DFT results

| Formula | Space group | System | Method | Result | observed |
|---|---|---|---|---|---|
| chalcopyrite CuInSe₂ | - | - | PBEsol | length of lattice vector a 5.766 Å; c-axis lattice parameter 11.61 Å; calculated density 5.790 g/cm^3; mean nearest-neighbor separation 2.453 Å; shortest Cu–X distance (X in the first shell) 2.399 Å; maximum distance from Cu to its first-shell neighbors 2.399 Å | a = 5.76 Å, density 5.77 g/cm³ (chalcopyrite) |
| tetragonal rutile SnO₂ | - | [001] axis strained uniaxially by -2% | PBEsol | length of lattice vector a 4.809 Å; c-axis lattice parameter 3.152 Å; calculated density 6.866 g/cm^3; mean nearest-neighbor separation 2.058 Å; shortest Sn–X distance (X in the first shell) 2.058 Å; maximum distance from Sn to its first-shell neighbors 2.078 Å | unstrained SnO2 (cassiterite, P42/mnm): density 7 g/cm³ (synthetic); unstrained SnO2 (rutile type, P42/mnm): a = 4.75, c = 3.19 Å |
| tetragonal BaMnGe | P4/nmm | - | PBE | length of lattice vector a 4.329 Å; c-axis lattice parameter 9.469 Å; calculated density 4.957 g/cm^3; mean nearest-neighbor separation 2.825 Å; shortest Mn–X distance (X in the first shell) 2.558 Å; maximum distance from Mn to its first-shell neighbors 2.558 Å | a = 4.521, c = 7.906 Å (diffraction) |
| NbMoSe2S2 | P3m1 | -0.5% uniaxial strain along [1-100] | PBE+D3(BJ) | length of lattice vector a 3.275 Å; c-axis lattice parameter 12.30 Å; calculated density 5.951 g/cm^3; mean nearest-neighbor separation 2.472 Å; shortest Mo–X distance (X in the first shell) 2.414 Å; maximum distance from Mo to its first-shell neighbors 2.539 Å | - |
| BeZnSnGeP4 | I-4 | - | PBEsol | length of lattice vector a 5.398 Å; c-axis lattice parameter 10.76 Å; calculated density 4.128 g/cm^3; mean nearest-neighbor separation 2.253 Å; shortest Be–X distance (X in the first shell) 2.164 Å; maximum distance from Be to its first-shell neighbors 2.164 Å | - |
| AlIn4GaTe3Se3 | - | sheet | r²SCAN | length of lattice vector a 7.106 Å; lattice constant b 12.32 Å; mean nearest-neighbor separation 2.591 Å; height difference Δz between the highest and lowest atoms 5.485 Å; shortest Ga–X distance (X in the first shell) 2.519 Å; maximum distance from Ga to its first-shell neighbors 2.719 Å | - |
| GdRhAg | Pnma | - | PBE+U | length of lattice vector a 7.098 Å; lattice constant b 4.007 Å; c-axis lattice parameter 8.729 Å | - |
| tetragonal Fe₆CoNi₅ | P4/mmm | +2% (001) biaxial strain | PBEsol | length of lattice vector a 3.574 Å; c-axis lattice parameter 10.28 Å; calculated density 8.694 g/cm^3; mean nearest-neighbor separation 2.472 Å; shortest Fe–X distance (X in the first shell) 2.463 Å; maximum distance from Fe to its first-shell neighbors 2.527 Å | - |
| chalcopyrite ZnGeAs₂ | I4̄2d | - | PBE | length of lattice vector a 5.755 Å; c-axis lattice parameter 11.37 Å; calculated density 5.078 g/cm^3; mean nearest-neighbor separation 2.482 Å; shortest As–X distance (X in the first shell) 2.481 Å; maximum distance from As to its first-shell neighbors 2.482 Å | a = 5.67 Å (chalcopyrite, X-ray diffraction), density 5.32 g/cm³ (chalcopyrite) |
| trigonal Nd₂Mn₁₂P₇ | P3̄ | - | PBE | length of lattice vector a 9.436 Å; c-axis lattice parameter 3.594 Å | - |
| MgZn4S5 | R3m | +1% biaxial strain in the (0001) plane | PBE | length of lattice vector a 3.920 Å; c-axis lattice parameter 47.41 Å; calculated density 3.522 g/cm^3; mean nearest-neighbor separation 2.371 Å; shortest Mg–X distance (X in the first shell) 2.422 Å; maximum distance from Mg to its first-shell neighbors 2.470 Å | - |
| NbN | Fm-3m | at 9 GPa | PBEsol | length of lattice vector a 4.341 Å; calculated density 8.679 g/cm^3; mean nearest-neighbor separation 2.171 Å; average of the 6 shortest interatomic distances from the Nb site 2.171 Å | NbN (NaCl type, Fm-3m) at ambient pressure: density 8.4 g/cm³; NbN (δ, NaCl type, Fm-3m) at ambient pressure: a = 4.388 Å (N-deficient, NbN0.88-NbN0.98) |
| Zr₂CSn MAX phase | - | +0.75% (0001) biaxial strain | r²SCAN | length of lattice vector a 3.405 Å; c-axis lattice parameter 14.56 Å; calculated density 7.115 g/cm^3; mean nearest-neighbor separation 2.518 Å; shortest Zr–X distance (X in the first shell) 2.323 Å; maximum distance from Zr to its first-shell neighbors 2.323 Å | unstrained Zr2CSn (211 MAX phase, P63/mmc): a = 3.358, c = 14.57 Å; unstrained Zr2CSn (P63/mmc): density 7.2 g/cm³ (theoretical density from lattice parameters) |
| LuFe3Al2 | P-62m | - | PBE | length of lattice vector a 8.878 Å; c-axis lattice parameter 3.998 Å | - |
| FeCr2BiO8 | P-3m1 | - | PBE+U | length of lattice vector a 5.651 Å; c-axis lattice parameter 6.395 Å | - |
| cubic Na₂Zn₃Te₄ | P4̄3m | +0.5% (111) biaxial strain | LDA | length of lattice vector a 6.351 Å; calculated density 4.878 g/cm^3; mean nearest-neighbor separation 2.731 Å; shortest Na–X distance (X in the first shell) 2.721 Å; maximum distance from Na to its first-shell neighbors 2.791 Å; strain perpendicular to the (111) plane -0.762 % | - |
| γ′-Pt₃Al | - | - | PBEsol | length of lattice vector a 3.870 Å; calculated density 17.55 g/cm^3; mean nearest-neighbor separation 2.736 Å; shortest Al–X distance (X in the first shell) 2.736 Å; maximum distance from Al to its first-shell neighbors 2.736 Å | a = 3.876 Å (Cu3Au type); Pt3Al (phase not stated): density 17.453 g/cm³ (X-ray) |
| hexagonal InB₂As₃ | P6̄m2 | pressure: 4 GPa | PBE+D3(BJ) | length of lattice vector a 3.371 Å; c-axis lattice parameter 20.82 Å; calculated density 5.856 g/cm^3; mean nearest-neighbor separation 2.151 Å; shortest As–X distance (X in the first shell) 1.946 Å; maximum distance from As to its first-shell neighbors 2.706 Å | - |
| Ge2BiSb3Te8 | C222 | - | PBE | length of lattice vector a 8.684 Å; lattice constant b 12.22 Å; c-axis lattice parameter 8.652 Å; calculated density 6.296 g/cm^3; mean nearest-neighbor separation 3.020 Å | - |
| rhombohedral Rh₃Pb₂Se₂ | R3̄m | pressure: 2 GPa | PBEsol | length of lattice vector a 5.686 Å; c-axis lattice parameter 14.30 Å; calculated density 10.96 g/cm^3; mean nearest-neighbor separation 2.541 Å; shortest Rh–X distance (X in the first shell) 2.410 Å; maximum distance from Rh to its first-shell neighbors 2.410 Å | Rh3Pb2Se2 (R-3m) at ambient pressure: a = 5.724 Å (X-ray diffraction), density 10.63 g/cm³ (experimental density) |
| InGaSe2 | R3m | - | PBE+D3(BJ) | length of lattice vector a 3.896 Å; c-axis lattice parameter 24.39 Å; calculated density 5.323 g/cm^3; mean nearest-neighbor separation 2.571 Å; shortest Se–X distance (X in the first shell) 2.515 Å; maximum distance from Se to its first-shell neighbors 2.632 Å | - |
| rhombohedral In₄AlP₅ | R3m | [0001] axis strained uniaxially by +1% | PBEsol | length of lattice vector a 4.089 Å; c-axis lattice parameter 50.73 Å; calculated density 4.348 g/cm^3; mean nearest-neighbor separation 2.490 Å; shortest P–X distance (X in the first shell) 2.370 Å; maximum distance from P to its first-shell neighbors 2.570 Å | - |
| rhombohedral GaP | R3̄m | - | PBE | length of lattice vector a 3.884 Å; c-axis lattice parameter 19.30 Å; calculated density 3.978 g/cm^3; mean nearest-neighbor separation 2.310 Å | GaP (F-43m): density 4.13 g/cm³ (theoretical density) |
| monoclinic ZnGeO₃ | C2/c | [001] axis strained uniaxially by +3.6% | PBE | length of lattice vector a 10.69 Å; lattice constant b 9.808 Å; c-axis lattice parameter 5.691 Å; calculated density 4.585 g/cm^3; mean nearest-neighbor separation 1.821 Å; shortest O–X distance (X in the first shell) 1.779 Å | - |
| orthorhombic Mg₆SeTe₅ | Cmmm | +2.4% (001) biaxial strain | r²SCAN | length of lattice vector a 6.013 Å; lattice constant b 18.07 Å; c-axis lattice parameter 5.792 Å; calculated density 4.553 g/cm^3; mean nearest-neighbor separation 2.851 Å; shortest Te–X distance (X in the first shell) 2.896 Å | - |
| rhombohedral Mg₂CdZnO₄ | R3m | - | PBE | length of lattice vector a 3.102 Å; c-axis lattice parameter 30.85 Å; calculated density 5.626 g/cm^3; mean nearest-neighbor separation 2.174 Å | - |
| monoclinic GeSi₉C₂ | Pm | [100] axis strained uniaxially by +2% | PBEsol | length of lattice vector a 6.396 Å; lattice constant b 3.520 Å; c-axis lattice parameter 8.743 Å; calculated density 2.948 g/cm^3; mean nearest-neighbor separation 2.091 Å; shortest C–X distance (X in the first shell) 1.916 Å | - |
| tetragonal InAl₂PAs₂ | I4̄m2 | pressure: 2 GPa | r²SCAN | length of lattice vector a 4.026 Å; c-axis lattice parameter 17.12 Å; calculated density 4.183 g/cm^3; mean nearest-neighbor separation 2.439 Å | - |
| orthorhombic BaCaSi₄ | C222₁ | +0.75% (010) biaxial strain | PBEsol | length of lattice vector a 9.172 Å; lattice constant b 9.261 Å; c-axis lattice parameter 6.572 Å; calculated density 3.447 g/cm^3; mean nearest-neighbor separation 2.649 Å; shortest Ba–X distance (X in the first shell) 3.247 Å | - |
| rhombohedral ScTiC₂ | R3̄m | - | PBEsol | length of lattice vector a 3.136 Å; c-axis lattice parameter 15.57 Å; calculated density 4.387 g/cm^3; mean nearest-neighbor separation 2.198 Å | - |
| orthorhombic Ti₃VSi₈ | C222 | - | PBEsol | length of lattice vector a 8.108 Å; lattice constant b 8.443 Å; c-axis lattice parameter 4.710 Å; calculated density 4.318 g/cm^3; mean nearest-neighbor separation 2.494 Å; shortest Ti–X distance (X in the first shell) 2.511 Å | - |
| hexagonal Sr₄Ca₃Ni₃ | P6₃mc | - | PBE | length of lattice vector a 10.61 Å; c-axis lattice parameter 6.531 Å | - |